According to r²SCAN, rhombohedral ordered Sc<sub>0.5</sub>In<sub>0.5</sub>N (R-3m, No. 166) (under 15 GPa pressure) has a lattice constant a of 3.198 Å, a lattice constant c of 15.32 Å, a density of 6.894 g/cm³, a mean distance to the nearest neighbour of 2.229 Å, a shortest distance from In to its first shell of neighbours of 2.277 Å and a longest distance from In to its first shell of neighbours of 2.277 Å.

At the HSE level, monoclinic Sr<sub>6</sub>Bi<sub>3</sub>IBr<sub>2</sub> (C2/m, No. 12) ((001)-plane biaxial strain: +3%) shows a lattice constant a of 8.717 Å, a lattice constant b of 15.09 Å, a lattice constant c of 7.957 Å, a density of 4.907 g/cm³, a mean distance to the nearest neighbour of 3.372 Å and a shortest distance from Sr to its first shell of neighbours of 3.300 Å.

At the r²SCAN level, tetragonal Ir<sub>5</sub>Pt (P4/mmm, No. 123) shows a lattice constant a of 2.726 Å, a lattice constant c of 11.61 Å, a density of 22.24 g/cm³, a mean distance to the nearest neighbour of 2.698 Å and a mean distance from Pt to its 12 nearest neighbours of 2.765 Å.

According to r2SCAN+D3(BJ), tetradymite-type Sb<sub>2</sub>SeTe<sub>2</sub> (under 3 GPa pressure) has a lattice constant a of 4.133 Å, a lattice constant c of 29.11 Å, a density of 6.684 g/cm³, a mean distance to the nearest neighbour of 2.950 Å, a shortest distance from Sb to its first shell of neighbours of 2.947 Å and a longest distance from Sb to its first shell of neighbours of 2.962 Å. In the lab, Sb2SeTe2 (rhombohedral tetradymite, R-3m) at ambient pressure shows a = 4.178, c = 29.896 Å (300 K, hexagonal setting, powder XRD).

At the r²SCAN level, D022 NbAl<sub>3</sub> ((110)-plane biaxial strain: -0.8%) shows a lattice constant a of 3.823 Å, a lattice constant c of 8.510 Å, a density of 4.643 g/cm³, a mean distance to the nearest neighbour of 2.689 Å, a shortest distance from Al to its first shell of neighbours of 2.689 Å and a longest distance from Al to its first shell of neighbours of 2.860 Å. When unstrained NbAl3 (DO22, I4/mmm) is measured, the density is 4.5 g/cm³ (approximate). When unstrained NbAl3 (D0_22, I4/mmm) is measured, a = 3.845, c = 8.601 Å.

At the HSE level, orthorhombic CaMgSeS (Amm2, No. 38) (-3.6% uniaxial strain parallel to [010]) shows a lattice constant a of 5.674 Å, a lattice constant b of 4.023 Å, a lattice constant c of 16.45 Å, a density of 3.103 g/cm³, a mean distance to the nearest neighbour of 2.575 Å and a shortest distance from Ca to its first shell of neighbours of 2.730 Å.

According to r²SCAN, tetragonal TaRu<sub>5</sub>Al<sub>4</sub> (P4/mmm, No. 123) has a lattice constant a of 3.042 Å, a lattice constant c of 14.95 Å, a density of 9.530 g/cm³ and a mean distance to the nearest neighbour of 2.602 Å.

According to r²SCAN, C11b Ti<sub>2</sub>Pd ((110)-plane biaxial strain: +1.5%) has a lattice constant a of 3.106 Å, a lattice constant c of 10.07 Å, a density of 6.916 g/cm³, a mean distance to the nearest neighbour of 2.721 Å, a shortest distance from Pd to its first shell of neighbours of 2.721 Å and a longest distance from Pd to its first shell of neighbours of 2.772 Å. Experiment gives unstrained Ti2Pd (C11b, I4/mmm) a = 3.09, c = 10.04 Å.

According to r²SCAN, cubic NaAg<sub>3</sub>ZrSe<sub>4</sub> (P-43m, No. 215) has a lattice constant a of 6.315 Å, a density of 4.971 g/cm³, a mean distance to the nearest neighbour of 2.639 Å, a shortest distance from Se to its first shell of neighbours of 2.559 Å and a longest distance from Se to its first shell of neighbours of 2.909 Å.

According to r²SCAN, Y3AgZn2 (P4/mmm) has a lattice constant a of 3.579 Å, a lattice constant c of 10.77 Å, a density of 6.082 g/cm³, a mean distance to the nearest neighbour of 3.092 Å and a mean distance from Ag to its 8 nearest neighbours of 3.139 Å.

At the r2SCAN+D3(BJ) level, 2H-WSe<sub>2</sub> ((0001)-plane biaxial strain: +2.25%) shows a lattice constant a of 3.373 Å, a lattice constant c of 12.95 Å, a density of 8.891 g/cm³, a mean distance to the nearest neighbour of 2.546 Å, a shortest distance from Se to its first shell of neighbours of 2.546 Å and a longest distance from Se to its first shell of neighbours of 2.546 Å. Experimentally, unstrained WSe2 (P63/mmc) has a = 3.28 Å. Experimentally, unstrained WSe2 (hexagonal, P63/mmc) has a density of 9 g/cm³.

At the r²SCAN level, tetragonal ordered Sn<sub>0.75</sub>Ge<sub>0.25</sub>O<sub>2</sub> (P-4m2, No. 115) (under 2.5 GPa pressure) shows a lattice constant a of 3.916 Å, a lattice constant c of 9.886 Å, a density of 6.098 g/cm³, a mean distance to the nearest neighbour of 1.971 Å, a shortest distance from O to its first shell of neighbours of 1.845 Å and a longest distance from O to its first shell of neighbours of 2.093 Å.

According to r²SCAN, monoclinic PtCu<sub>5</sub> (P2/m, No. 10) has a lattice constant a of 3.696 Å, a lattice constant b of 3.659 Å, a lattice constant c of 5.702 Å, a density of 11.67 g/cm³, a mean distance to the nearest neighbour of 2.537 Å and a mean distance from Pt to its 12 nearest neighbours of 2.601 Å.

At the r²SCAN level, WNi2 (Immm) (+1% biaxial strain in the (001) plane) shows a lattice constant a of 2.659 Å, a lattice constant b of 3.642 Å, a lattice constant c of 7.601 Å, a density of 13.59 g/cm³, a mean distance to the nearest neighbour of 2.516 Å and a shortest distance from Ni to its first shell of neighbours of 2.516 Å.

At the HSE level, rhombohedral ScInS<sub>2</sub> (R-3m, No. 166) ((0001)-plane biaxial strain: -0.5%) shows a lattice constant a of 3.736 Å, a lattice constant c of 22.44 Å, a density of 4.112 g/cm³, a mean distance to the nearest neighbour of 2.732 Å, a shortest distance from S to its first shell of neighbours of 2.590 Å and a longest distance from S to its first shell of neighbours of 2.590 Å.

According to r²SCAN, tetragonal Mg<sub>3</sub>BN<sub>3</sub> (P4/mmm, No. 123) has a lattice constant a of 3.085 Å, a lattice constant c of 7.841 Å, a density of 2.798 g/cm³ and a mean distance to the nearest neighbour of 1.751 Å. Experiment gives Mg3BN3 (hexagonal, Mg3BN3(I), low-pressure phase, P63/mmc) a density of 2.4 g/cm³ (calculated from lattice parameters).

According to GGA-PBEsol, monoclinic Zr<sub>4</sub>CO (P2/m, No. 10) has a lattice constant a of 5.249 Å, a lattice constant b of 3.295 Å, a lattice constant c of 5.626 Å, a density of 6.709 g/cm³, a mean distance to the nearest neighbour of 2.268 Å and a β of the conventional cell of 91.70 °.

At the HSE level, tetragonal Rb<sub>2</sub>AuH<sub>5</sub> (I4mm, No. 107) ((001)-plane biaxial strain: +2.4%) shows a lattice constant a of 6.142 Å, a lattice constant c of 8.833 Å, a density of 3.717 g/cm³, a mean distance to the nearest neighbour of 2.033 Å, a shortest distance from Rb to its first shell of neighbours of 3.077 Å and a longest distance from Rb to its first shell of neighbours of 3.190 Å.

At the r²SCAN level, orthorhombic K<sub>3</sub>H<sub>2</sub>F (Immm, No. 71) (under 3 GPa pressure) shows a lattice constant a of 3.751 Å, a lattice constant b of 5.294 Å, a lattice constant c of 11.27 Å, a density of 2.053 g/cm³, a mean distance to the nearest neighbour of 2.629 Å and a shortest distance from K to its first shell of neighbours of 2.610 Å.

At the r²SCAN level, D1a WNi<sub>4</sub> shows a lattice constant a of 5.684 Å, a lattice constant c of 3.515 Å, a density of 12.24 g/cm³, a mean distance to the nearest neighbour of 2.509 Å and a mean distance from Ni to its 12 nearest neighbours of 2.523 Å. As measured, WNi4 (I4/m) has a = 5.73 Å (tI10).

At the GGA-PBEsol level, YbCo2 (I41/amd) (remark: doubtful) shows a lattice constant a of 4.952 Å, a lattice constant c of 7.011 Å, a mean distance to the nearest neighbour of 2.619 Å and a mean distance from Yb to its 16 nearest neighbours of 2.937 Å.

At the GGA-PBEsol level, orthorhombic Cu<sub>3</sub>Si (Pmmm, No. 47) shows a lattice constant a of 2.609 Å, a lattice constant b of 3.595 Å, a lattice constant c of 4.979 Å, a density of 7.778 g/cm³ and a mean distance to the nearest neighbour of 2.487 Å.

At the r²SCAN level, tetragonal ordered In<sub>0.5</sub>Al<sub>0.5</sub>Sb (P-4m2, No. 115) (under 1 GPa pressure) shows a lattice constant a of 4.472 Å, a lattice constant c of 6.320 Å, a density of 5.062 g/cm³, a mean distance to the nearest neighbour of 2.709 Å, a shortest distance from Sb to its first shell of neighbours of 2.678 Å and a longest distance from Sb to its first shell of neighbours of 2.801 Å.

According to r²SCAN, cubic Cs<sub>3</sub>TeO<sub>4</sub>F (P-43m, No. 215) ((111)-plane biaxial strain: -1.5%) has a lattice constant a of 6.145 Å, a density of 4.364 g/cm³, a mean distance to the nearest neighbour of 2.357 Å, a shortest distance from F to its first shell of neighbours of 3.044 Å, a longest distance from F to its first shell of neighbours of 3.101 Å and a strain normal to the (111) plane of 1.231 %.

According to r²SCAN, tetragonal ordered Hf<sub>1.5</sub>Zr<sub>0.5</sub>Sn (P-4m2, No. 115) has a lattice constant a of 4.145 Å, a lattice constant c of 7.851 Å, a density of 10.64 g/cm³, a mean distance to the nearest neighbour of 2.921 Å, a shortest distance from Zr to its first shell of neighbours of 2.931 Å and a longest distance from Zr to its first shell of neighbours of 3.024 Å.

According to r²SCAN, orthorhombic Y<sub>2</sub>Co<sub>2</sub>In (Immm, No. 71) has a lattice constant a of 4.276 Å, a lattice constant b of 5.704 Å, a lattice constant c of 8.448 Å, a density of 6.617 g/cm³, a mean distance to the nearest neighbour of 2.617 Å and a mean distance from In to its 4 nearest neighbours of 2.764 Å.

At the r²SCAN level, orthorhombic Mo<sub>2</sub>Ru<sub>3</sub>Ag<sub>3</sub> (Amm2, No. 38) shows a lattice constant a of 4.465 Å, a lattice constant b of 5.582 Å, a lattice constant c of 9.901 Å, a density of 11.02 g/cm³ and a mean distance to the nearest neighbour of 2.605 Å.

At the r²SCAN level, tetragonal SrRhSn (P4/nmm, No. 129) (+2% uniaxial strain parallel to [110]) shows a lattice constant a of 4.585 Å, a lattice constant c of 7.435 Å, a density of 6.573 g/cm³, a mean distance to the nearest neighbour of 2.878 Å, a shortest distance from Sr to its first shell of neighbours of 3.266 Å and a longest distance from Sr to its first shell of neighbours of 3.409 Å.

According to HSE, Al2GaInN4 (C2/m) has a lattice constant a of 9.981 Å, a lattice constant b of 2.991 Å, a lattice constant c of 5.218 Å, a density of 6.375 g/cm³, a mean distance to the nearest neighbour of 2.051 Å and a β of the conventional cell of 99.93 °.

At the r²SCAN level, HfCdGa2 (P4/mmm) shows a lattice constant a of 4.239 Å, a lattice constant c of 3.991 Å, a density of 9.965 g/cm³ and a mean distance to the nearest neighbour of 2.911 Å.

At the GGA-PBEsol level, orthorhombic BaMgAg<sub>2</sub>Zn (Imm2, No. 44) shows a lattice constant a of 4.320 Å, a lattice constant b of 4.424 Å, a lattice constant c of 12.36 Å, a density of 6.225 g/cm³ and a mean distance to the nearest neighbour of 2.854 Å.

According to HSE, tetragonal CdCN<sub>2</sub> (I-42d, No. 122) has a lattice constant a of 9.874 Å, a lattice constant c of 5.606 Å, a density of 3.706 g/cm³, a mean distance to the nearest neighbour of 1.467 Å, a shortest distance from N to its first shell of neighbours of 1.221 Å and a longest distance from N to its first shell of neighbours of 1.221 Å.